## tetragonal ordered Ge₀.₁₂₅Si₀.₈₇₅ in P4̄m2, -2% (001) biaxial strain
GGA-PBE results
lattice parameter a: 3.819 angstrom
c-axis length: 11.17 angstrom
mass per unit volume: 2.744 g/cm³
mean distance to the closest neighbouring atom: 2.360 angstrom
shortest Si–neighbor distance in the first coordination shell: 2.353 angstrom
distance from silicon to the furthest atom in its first coordination sphere: 2.394 angstrom

## rock salt carborundum
GGA-PBEsol results
lattice parameter a: 4.037 angstrom
mass per unit volume: 4.048 g/cm³
mean distance to the closest neighbouring atom: 2.018 angstrom
shortest C–neighbor distance in the first coordination shell: 2.018 angstrom
distance from carbon to the furthest atom in its first coordination sphere: 2.018 angstrom
lab value: SiC (6H, P63mc): density 3.22 g/cm³ (ceramic, commercial pressure-densified, proprietary additives)

## rhombohedral Ge₂C₃ in R3m, under an applied pressure of 8 GPa
rVV10 results
lattice parameter a: 2.869 angstrom
c-axis length: 45.63 angstrom
mass per unit volume: 5.551 g/cm³
mean distance to the closest neighbouring atom: 1.786 angstrom
shortest Ge–neighbor distance in the first coordination shell: 1.854 angstrom
distance from germanium to the furthest atom in its first coordination sphere: 2.512 angstrom

## monoclinic SnSSe in Cm, +2.4% (100) biaxial strain
PBE+D3(BJ) results
lattice parameter a: 13.35 angstrom
unit-cell edge length b: 3.849 angstrom
c-axis length: 8.965 angstrom
mass per unit volume: 5.144 g/cm³
mean distance to the closest neighbouring atom: 2.626 angstrom
shortest Sn–neighbor distance in the first coordination shell: 2.567 angstrom

## Mo12Pt2AgAl in P2/m, -3% biaxial strain in the (010) plane
GGA-PBE results
lattice parameter a: 6.865 angstrom
unit-cell edge length b: 5.117 angstrom
c-axis length: 6.873 angstrom
mass per unit volume: 11.53 g/cm³
mean distance to the closest neighbouring atom: 2.513 angstrom
shortest Al–neighbor distance in the first coordination shell: 2.681 angstrom

## rhombohedral BiGaFe₃ in R3̄m
GGA-PBE results
lattice parameter a: 5.364 angstrom
c-axis length: 18.62 angstrom
mass per unit volume: 9.584 g/cm³
mean distance to the closest neighbouring atom: 2.574 angstrom
shortest Bi–neighbor distance in the first coordination shell: 2.718 angstrom
distance from bismuth to the furthest atom in its first coordination sphere: 3.525 angstrom

## rhombohedral GaInO₃ in R3c
GGA-PBE results
lattice parameter a: 5.323 angstrom
c-axis length: 14.03 angstrom
mass per unit volume: 6.730 g/cm³
mean distance to the closest neighbouring atom: 1.998 angstrom

## GaAl2As3 in I-4m2
GGA-PBEsol results
lattice parameter a: 4.016 angstrom
c-axis length: 17.00 angstrom
mass per unit volume: 4.220 g/cm³
mean distance to the closest neighbouring atom: 2.457 angstrom
shortest Al–neighbor distance in the first coordination shell: 2.457 angstrom
distance from aluminum to the furthest atom in its first coordination sphere: 2.459 angstrom

## Hf4CN3 in Cmmm, +1% biaxial strain in the (001) plane
GGA-PBE results
lattice parameter a: 6.538 angstrom
unit-cell edge length b: 9.241 angstrom
c-axis length: 3.216 angstrom
mass per unit volume: 13.12 g/cm³
mean distance to the closest neighbouring atom: 2.285 angstrom
shortest C–neighbor distance in the first coordination shell: 2.275 angstrom

## orthorhombic SnTiPb₂O₆ in Pmm2, -0.75% (100) biaxial strain
GGA-PBE results
lattice parameter a: 4.057 angstrom
unit-cell edge length b: 7.943 angstrom
c-axis length: 4.245 angstrom
mass per unit volume: 8.217 g/cm³
mean distance to the closest neighbouring atom: 2.063 angstrom
shortest Sn–neighbor distance in the first coordination shell: 2.029 angstrom

## WMoS4 in Pm, +1% biaxial strain in the (001) plane
PBE+D3(BJ) results
lattice parameter a: 5.520 angstrom
unit-cell edge length b: 3.187 angstrom
c-axis length: 6.257 angstrom
mass per unit volume: 6.440 g/cm³
mean distance to the closest neighbouring atom: 2.408 angstrom
shortest S–neighbor distance in the first coordination shell: 2.405 angstrom

## tetragonal AlSc₂LuN₄ in I4/mmm, under an applied pressure of 6 GPa
GGA-PBEsol results
lattice parameter a: 4.457 angstrom
c-axis length: 8.683 angstrom
mass per unit volume: 6.699 g/cm³
mean distance to the closest neighbouring atom: 2.129 angstrom
average nearest-neighbor distance at the 6-coordinate Lu site: 2.253 angstrom

## alumotantite (aluminium tantalate)
GGA-PBEsol results
lattice parameter a: 4.474 angstrom
unit-cell edge length b: 11.30 angstrom
c-axis length: 4.767 angstrom
mass per unit volume: 7.495 g/cm³
mean distance to the closest neighbouring atom: 1.891 angstrom
shortest Ta–neighbor distance in the first coordination shell: 1.919 angstrom
lab value: a = 4.473, b = 11.308, c = 4.775 Å (diffraction, on the paper's own axes), density 7.47 g/cm³ (alumotantite)

## tetragonal AlPd₃Ti₂Cl₂ in I4̄m2
PBE+D3(BJ) results
lattice parameter a: 3.364 angstrom
c-axis length: 25.88 angstrom
mass per unit volume: 5.815 g/cm³
mean distance to the closest neighbouring atom: 2.473 angstrom

## orthorhombic ordered Ti₀.₇₅Zr₀.₂₅Si in Pmmm, +1.6% (010) biaxial strain
GGA-PBEsol results
lattice parameter a: 3.746 angstrom
unit-cell edge length b: 4.161 angstrom
c-axis length: 7.763 angstrom
mass per unit volume: 4.764 g/cm³
mean distance to the closest neighbouring atom: 2.674 angstrom
shortest Si–neighbor distance in the first coordination shell: 2.645 angstrom

## cubic Cr₄Cu₃SrO₁₂ in Im3̄
PBE+U results
lattice parameter a: 7.422 angstrom

## hexagonal CuCaP in P6₃/mmc
r²SCAN results
lattice parameter a: 4.014 angstrom
c-axis length: 7.903 angstrom
mass per unit volume: 4.054 g/cm³
mean distance to the closest neighbouring atom: 2.560 angstrom
shortest Cu–neighbor distance in the first coordination shell: 2.317 angstrom
distance from copper to the furthest atom in its first coordination sphere: 2.317 angstrom
lab value: a = 4.056, c = 7.805 Å (powder XRD)

## VIrO4 in I41md
PBE+U results
lattice parameter a: 6.432 angstrom
c-axis length: 6.209 angstrom

## rhombohedral MoLiN₂ in R3m
GGA-PBE results
lattice parameter a: 2.902 angstrom
c-axis length: 16.01 angstrom
mass per unit volume: 5.586 g/cm³
mean distance to the closest neighbouring atom: 2.092 angstrom
shortest N–neighbor distance in the first coordination shell: 2.071 angstrom
distance from nitrogen to the furthest atom in its first coordination sphere: 2.449 angstrom
lab value: a = 2.867, c = 15.801 Å (powder, neutron diffraction)

## orthorhombic Cd₃SeTe₂ in Imm2, -1.5% (010) biaxial strain
r²SCAN results
lattice parameter a: 4.476 angstrom
unit-cell edge length b: 13.83 angstrom
c-axis length: 6.304 angstrom
mass per unit volume: 5.715 g/cm³
mean distance to the closest neighbouring atom: 2.709 angstrom
shortest Se–neighbor distance in the first coordination shell: 2.655 angstrom

## monoclinic ordered Mg₀.₂₅Cd₀.₇₅Te in Cm, -1.2% (010) biaxial strain
GGA-PBEsol results
lattice parameter a: 16.71 angstrom
unit-cell edge length b: 4.629 angstrom
c-axis length: 7.803 angstrom
mass per unit volume: 5.426 g/cm³
mean distance to the closest neighbouring atom: 2.781 angstrom
shortest Cd–neighbor distance in the first coordination shell: 2.786 angstrom

## monoclinic ordered PbGe₀.₅Si₂.₅ in Cm, -3% uniaxial deformation along [010]
r²SCAN results
lattice parameter a: 8.190 angstrom
unit-cell edge length b: 8.022 angstrom
c-axis length: 5.901 angstrom
mass per unit volume: 5.375 g/cm³
mean distance to the closest neighbouring atom: 2.451 angstrom
shortest Si–neighbor distance in the first coordination shell: 2.388 angstrom

## Chevrel-phase Mo₆NaSe₈, under an applied pressure of 2 GPa
GGA-PBEsol results
lattice parameter a: 9.338 angstrom
c-axis length: 11.65 angstrom
mass per unit volume: 6.964 g/cm³
mean distance to the closest neighbouring atom: 2.526 angstrom
shortest Mo–neighbor distance in the first coordination shell: 2.499 angstrom
distance from molybdenum to the furthest atom in its first coordination sphere: 2.756 angstrom
lab value: Mo6NaSe8 (R-3) at ambient pressure: a = 9.572, c = 11.716 Å (300 K, diffraction)

## rock salt zirconium mononitride in Fm3̄m
GGA-PBEsol results
lattice parameter a: 4.555 angstrom
mass per unit volume: 7.398 g/cm³
mean distance to the closest neighbouring atom: 2.277 angstrom
shortest N–neighbor distance in the first coordination shell: 2.277 angstrom
distance from nitrogen to the furthest atom in its first coordination sphere: 2.277 angstrom
lab value: a = 4.567 Å (NaCl type), density 7.09 g/cm³ (cubic, 298 K)